First-principles data

PBE run on cobalt digermanide (space group #164) finished: volume per atom = 14.8 Å3/atom
MACE-MPA-0 (machine-learned potential) run on IrPt5Co2Si8 (space group #8) finished: bulk modulus B = 198 GPa
MACE-MPA-0 (machine-learned potential) run on post-perovskite PtCaO3, 4 GPa finished: volume per atom = 11.5 Å3/atom [experimental value: PtCaO3 (Cmcm) at ambient pressure: volume 11.40 Å³/atom (diffraction)]
HSE06 run on Al2PSb (space group #160), (0001) biaxial strain, ε = -1.6% finished: theoretical minimum direct band gap = 1.179 eV